* hexagonal FeSe (P63/mmc), (10-10) surface, 9.9 Å film: DFT (PBE) magnetization M 1.2 μB/atom
* Al5N3As2 (I-4m2), (100) surface, 7.1 Å film: SevenNet-0 (machine-learned potential) specific surface energy 0.8 J m-2
* ZnCd2Se2Te (P3m1), (11-20) surface, 8.8 Å film: DFT (r2SCAN) ionization potential (IP) 5.8 eV
* LiGaSe2 (R3m): PET-OMAD-S+D3(BJ) (machine-learned potential) V/N 22 Å^3/atom [experimental value: LiGaSe2 (Pna21): volume = 22.98 Å³/atom (diffraction)]
* BiSbSTe2 (R3m, #160), freestanding sheet, 1L nanosheet: PBEsol+D3 (remark: doubtful) CBM depth below vacuum 4.4 eV
* ScAlO3 (R3c): MACE-MPA-0 (machine-learned potential) V/N 10 Å^3/atom [experimental value: ScAlO3 (Pnma): volume = 9.30 Å³/atom (diffraction)]
* Si4C3Ge (P-4m2), N substituting for C (site 2 of 2), 1 in 12: DFT (PBEsol) (remark: doubtful) average DOS within approximately ±0.4 eV of the Fermi level 0.202 states/eV per atom
* As2Sb2SeTe2S3, freestanding sheet: revPBE (remark: doubtful: it includes the strain energy of another functional's geometry) E_mix (reference: As2Sb2SeTe5 and As2Sb2SeS5 sheets of the same type) 42.48 meV/atom
* In2ScGa3N6 (Cm, #8): DFT-LDA (remark: doubtful: it includes the strain energy of another functional's geometry) E_form -0.8 eV/atom
* Hf2CN (C2/m, #12), neutral carbon vacancy defect (Vac_{C}), 32-atom cell, chemical potentials of the pure elements: DFT (PBE) energy of formation 1.8 eV
* MgSc (C2/m): MACE-MPA-0 (machine-learned potential) mixing energy relative to Sc and Mg in the P63/mmc structure 0.579 meV/atom
* bronze-phase titanium dioxide(0 0 1) slab, thickness t = 12.5 Å: DFT (r2SCAN) specific surface energy 0.6 J m-2 [experimental value: TiO2 (rutile, P42/mnm): mean surface energy = 2.2 J/m² (anhydrous surface)]